Calculated properties

compound  symmetry  case  method  remark  result  measured
In2Si2O7  C2/m  +2% uniaxial strain along [001]  optB86b-vdW  -  computed bandgap energy 2.81 eV  -
CuC2NH2Br  P-1  +1.2% biaxial strain in the (010) plane  r2SCAN+D4  -  volume per atom 13.5 A^3/atom  unstrained CuC2NH2Br (P-1): volume = 13.89 Å³/atom (120 K, diffraction)
NaCaAt3  P6_3/mmc  at 2 GPa  LAK  -  volume per atom 43.6 A^3/atom  -
SrGa3  R-3m  -  BEEF-vdW  -  ΔE_f -0.35 eV atom⁻¹  -
Li3Ta2BiO9  P-3m1  -  DFT (PBEsol)  without LO-TO splitting  highest-frequency Γ mode without LO–TO splitting 914 cm-1  -
YLuCo4Ge4  Cmmm  -  HISS  -  isotropic aggregate V_P 5.775 km/s; shear sound speed (polycrystalline) 3.456 km/s; θ_D^el 461.6 K  -
Mg2YCo2  I4/mmm  -  hybrid DFT (HSE06)  -  mean density of states in a window of roughly ±0.2 eV centred on E_F 0.527 states/eV per atom; spin polarization P close to the Fermi level -3.95 %; highest spin moment of any atom 2.040 μB  -
YPtSb  F-43m  -0.75% uniaxial strain along [111]  rSCAN  -  computed minimum direct energy gap 0.507 eV  unstrained YPtSb (F-43m): band gap = 0.16 eV (high-temperature resistivity)
Pb2GaNbO6  P4/mmm  -  DFT (r2SCAN)  -  density ρ 8.836 g/cm^3; mean NN distance 2.116 Å; a 3.983 Å; lattice constant c 7.971 Å; average distance from the Ga site to its 6 nearest neighbors 1.999 Å  -
Hf3Nb5Ru4  I4/mmm  -  DFT-LDA  -  mean density of states in a window of roughly ±0.4 eV centred on E_F 0.840 states/eV per atom  -
CuSe2O5  C2/c  -  HISS  not the ground state  net magnetic moment μ 0.12 μB/atom  -
HgZn5S4Te2  Cm  -  PET-MAD-S 1.6 (machine-learned potential)  without LO-TO splitting  highest-frequency Γ mode without LO–TO splitting 314 cm-1  -
TiIrRhIn  I-4m2  -  HSE12  -  volume per atom 15.4 A^3/atom  -
SnSiC  P-3m1  -1.5% uniaxial strain along [1-100]  rVV10  -  mean density of states in a window of roughly ±0.2 eV centred on E_F 0.110 states/eV per atom  -
Cs3SeO4F  P-43m  -  DFT (PBEsol)  -  m_e* 0.57 m_e  -
Fr2Tl2IBr3  Pm  -  DFT (PBEsol)  doubtful  hole effective mass (harmonic mean over directions) 1.048 m_e  -